First-principles data

[r2SCAN] orthorhombic CuS (#63): unscreened Drude ħω_p = 3.42 eV, minimum unscreened plasma energy over polarizations = 1.38 eV, lowest plasmon frequency = 1.79 eV, transparency window width above the plasmon energy = 0.54 eV, solar absorptivity of the opaque material = 60 %, daylight transmission at 10 nm thickness = 70 % [observed: CuS (P63/mmc): plasma energy = 4.5 eV (nanostructure, Drude fit)]